{"compound": "tetragonal Tl₂PBi", "space_group": "I4̄2d", "method": "r²SCAN", "volumetric mass density [g/cm3]": 7.982, "mean nearest-neighbour (NN) spacing [Å]": 2.728, "unit-cell edge length a [Å]": 6.506, "c lattice constant [Å]": 12.75, "mean bond length between the Tl site and its 4 nearest neighbours [Å]": 2.808}
{"compound": "TiRu3B", "space_group": "Pm-3m", "method": "SevenNet-0 (machine-learned potential)", "minimum optical phonon frequency ω_min at the Γ point (imaginary modes negative) [cm^-1]": 56.25}
{"compound": "trigonal LiGeP", "space_group": "P3m1", "method": "WC", "electron effective mass [m_0]": 0.35}
{"compound": "orthorhombic AgNb₅", "space_group": "Cmmm", "method": "HSE06", "E_f [eV per atom]": 0.13}
{"compound": "Cd3ZnSe4", "space_group": "P-43m", "method": "GGA-PBEsol", "E_f [eV per atom]": -0.58}
{"compound": "monoclinic Sn₄SiGe₃", "space_group": "Cm", "method": "GFN1-xTB (tight binding)", "minimum optical phonon frequency ω_min at the Γ point (imaginary modes negative) [cm^-1]": 17.94}
{"compound": "CsZnCuSe2", "space_group": "Cmme", "method": "LDA", "remark": "doubtful: it includes the strain energy of another functional's geometry", "E_f [eV per atom]": -0.63}
{"compound": "monoclinic TiZr₂HfO₈", "space_group": "Pm", "method": "HSE06", "calculated Eg^dir [eV]": 5.264}
{"compound": "tetragonal Ag₃CuAu₄Sc₄", "space_group": "I4mm", "method": "HISS", "calculated Eg [eV]": 0.00}
{"compound": "monoclinic Rb₃Cs₂H₅", "space_group": "C2/m", "method": "optB88-vdW", "remark": "doubtful", "electron effective mass [m_0]": 0.53}
{"compound": "orthorhombic InAuPt", "space_group": "Imma", "method": "PET-OMat-S (machine-learned potential)", "minimum optical phonon frequency ω_min at the Γ point (imaginary modes negative) [cm^-1]": 36.27}
{"compound": "triclinic AlPO₂S₂", "space_group": "P1", "method": "EV93", "mean electronic dielectric constant ε∞": 3.220, "static refractive index n(0) averaged over directions": 1.794}
{"compound": "monoclinic Hg₂Cd₃Se₄Te", "space_group": "Cm", "method": "Stillinger-Weber (force field)", "Voigt–Reuss–Hill shear modulus [GPa]": 23.54, "modulus of elasticity (Hill average) [GPa]": 61.05, "Poisson's ratio (Voigt–Reuss–Hill average)": 0.297, "vL (polycrystal) [km/s]": 3.468, "speed of sound (shear waves, polycrystal) [km/s]": 1.864, "Debye temperature from elastic constants [K]": 201.7}
{"compound": "Pt3AuAl8", "space_group": "Pm-3m", "method": "r²SCAN", "cell volume per atom [Å³/atom]": 17.4}
{"compound": "tetragonal Al₆PAs₅", "space_group": "P4̄m2", "system": "under 2 GPa pressure", "method": "GGA-PBEsol", "cell volume per atom [Å³/atom]": 21.9}
{"compound": "trigonal RhAgRb₂H₆", "space_group": "P3̄m1", "method": "optB88-vdW", "harmonic average of the effective mass of holes over crystal directions [m_0]": 2.056}
{"compound": "hexagonal CuSrP", "space_group": "P6̄m2", "method": "PET-OMAD-S (machine-learned potential)", "C44 [GPa]": 34.93, "Poisson's ratio (Voigt–Reuss–Hill average)": 0.211, "vL (polycrystal) [km/s]": 5.157, "speed of sound (shear waves, polycrystal) [km/s]": 3.120, "Debye temperature from elastic constants [K]": 377.0}
{"compound": "KLi2P", "space_group": "R3m", "method": "HSE06", "calculated Eg [eV]": 1.04}
{"compound": "orthorhombic In₃VNb₂Hf₆", "space_group": "Cmmm", "method": "AM05", "magnetic moment [μB per atom]": 0.08}
{"compound": "scheelite-type ScVO4", "space_group": "I41/a", "observed": "ScVO4 (zircon, I41/amd): bulk modulus 178 GPa (300 K, high-pressure powder XRD)", "method": "GGA-PBEsol", "incompressibility [GPa]": 172}
{"compound": "rhombohedral InGa₃BBi₅", "space_group": "R3m", "method": "HSE06", "cell volume per atom [Å³/atom]": 30.9}
{"compound": "YAgZnAl2", "space_group": "I4mm", "method": "r²SCAN+SOC", "E_f [eV per atom]": -0.41}
{"compound": "orthorhombic MoTa₂", "space_group": "Cmcm", "method": "PBEsol+DMFT", "largest lasting magnetic moment of any d shell in the paramagnetic regime [μ_B]": 0.000, "largest instantaneous d-electron local moment [μ_B]": 1.712, "effective mass enhancement": 1.031}
{"compound": "Cu2MnSiSe2Te2", "space_group": "Fmm2", "method": "r²SCAN", "E_f [eV per atom]": -0.36}